{"compound": "TiCr2NiO6", "space_group": "R3, #146", "system": "Bi substitutional on Ti (Bi_Ti), 1 out of 4", "method": "evGW0@r²SCAN", "theoretical largest gap near EF [eV]": 1.520, "theoretical energy separation between the highest filled and lowest empty states [eV]": 1.464}
{"compound": "wurtz-stannite CdAg2SiS4", "system": "Nb substitutional on Ag (Nb_Ag), 1 out of 8", "method": "LDA", "theoretical largest gap near EF [eV]": 0.777, "theoretical energy separation between the highest filled and lowest empty states [eV]": 0.000, "measured": "undoped CdAg2SiS4 (Pmn21): band gap = 2.56 eV (powder, diffuse reflectance)"}
{"compound": "VHf2NaF11", "space_group": "C2/m, #12", "system": "neutral vacant F site (Va_F) (site 1 of 5), supercell size: 30 atoms", "method": "r²SCAN0", "theoretical largest gap near EF [eV]": 5.323, "theoretical energy separation between the highest filled and lowest empty states [eV]": 3.168, "net spin magnetic moment per cell [Bohr magnetons]": 7, "largest on-site spin moment [Bohr magnetons]": 2.736}
{"compound": "tribarium tungstate (Ba3WO6)", "space_group": "C2/m, #12", "method": "HSE06", "theoretical largest gap near EF [eV]": 4.063, "theoretical energy separation between the highest filled and lowest empty states [eV]": 4.063}
{"compound": "Al3P2As", "space_group": "P3m1", "system": "neutral As vacancy, 24-atom cell", "method": "HSE06", "remark": "doubtful", "theoretical largest gap near EF [eV]": 0.865, "net spin magnetic moment per cell [Bohr magnetons]": 0.500, "largest on-site spin moment [Bohr magnetons]": 0.040}
{"compound": "silver aluminum telluride (AgAlTe2)", "space_group": "I-42d, #122", "system": "Re substitutional on Ag (Re_Ag), 1 out of 8", "method": "HSE06", "theoretical largest gap near EF [eV]": 0.715, "theoretical energy separation between the highest filled and lowest empty states [eV]": 0.715, "net spin magnetic moment per cell [Bohr magnetons]": 2, "largest on-site spin moment [Bohr magnetons]": 1.287, "measured": "undoped AgAlTe2 (I-42d): band gap = 2.35 eV"}
{"compound": "Sn2ZrS3Se3", "space_group": "P3m1, #156", "system": "P substitutional on S (P_S) (site 3 of 3), 1 out of 12", "method": "r²SCAN+D3(BJ)", "theoretical largest gap near EF [eV]": 0.212, "theoretical energy separation between the highest filled and lowest empty states [eV]": 0.000}
{"compound": "MoYN3", "space_group": "C2/c, #15", "method": "WC", "theoretical largest gap near EF [eV]": 1.989, "theoretical energy separation between the highest filled and lowest empty states [eV]": 1.989}
{"compound": "BaH2SiP4O14", "space_group": "P-1, #2", "system": "N substitutional on O (N_O) (site 5 of 7), with 7.14% nitrogen", "method": "GGA-PBEsol", "theoretical largest gap near EF [eV]": 4.402, "theoretical energy separation between the highest filled and lowest empty states [eV]": 1.479}
{"compound": "Re2SeTe3", "space_group": "P-1, #2", "system": "neutral interstitial Se (Se_i), supercell size: 36 atoms", "method": "PBE0", "theoretical largest gap near EF [eV]": 1.425, "theoretical energy separation between the highest filled and lowest empty states [eV]": 1.425}
{"compound": "Ti2HfSiO8", "space_group": "Imm2, #44", "system": "neutral Si-on-Ti antisite defect (Si_Ti) (site 1 of 2), supercell size: 48 atoms", "method": "r²SCAN+D3(BJ)", "theoretical largest gap near EF [eV]": 2.098, "theoretical energy separation between the highest filled and lowest empty states [eV]": 2.098}
{"compound": "Ta2NaKO6", "space_group": "Fm-3m, #225", "method": "TPSSh", "theoretical largest gap near EF [eV]": 3.098, "theoretical energy separation between the highest filled and lowest empty states [eV]": 3.098}
{"compound": "Cd6S2Se3Te", "space_group": "P3m1, #156", "system": "neutral interstitial Se (Se_i), supercell size: 48 atoms", "method": "HSE06", "theoretical largest gap near EF [eV]": 0.742, "theoretical energy separation between the highest filled and lowest empty states [eV]": 0.742}
{"compound": "SnGe2SiSe8", "space_group": "P2, #3", "method": "HSE06", "theoretical largest gap near EF [eV]": 2.599, "theoretical energy separation between the highest filled and lowest empty states [eV]": 2.599}
{"compound": "Mo4WS4Se6", "system": "Br substitutional on Se (Br_Se) (site 1 of 6) in a sheet, 1 out of 12", "method": "HISS", "theoretical largest gap near EF [eV]": 1.178, "theoretical energy separation between the highest filled and lowest empty states [eV]": 0.000}
{"compound": "La2FeAlO6", "space_group": "C2/m", "method": "DD-RSH-CAM", "remark": "not the ground state", "theoretical largest gap near EF [eV]": 5.781, "theoretical energy separation between the highest filled and lowest empty states [eV]": 5.781, "largest on-site spin moment [Bohr magnetons]": 4.367}